| Compound | Space group | Method | Result | experiment |
|---|---|---|---|---|
| rhombohedral Cd1 Hg6 Se2 Te5 | R3m, rhombohedral | Stillinger-Weber (force field) | volume per atom 32 Å^3/atom | - |
| tetragonal Co1 Fe1 Ni1 | I4mm, tetragonal | r²SCAN | magnetization M 1.8 μB/atom | Fe0.3333Co0.3333Ni0.3333 (alloy, Fm-3m): saturation moment per atom 1.7 μB (5 K, SQUID magnetometry) |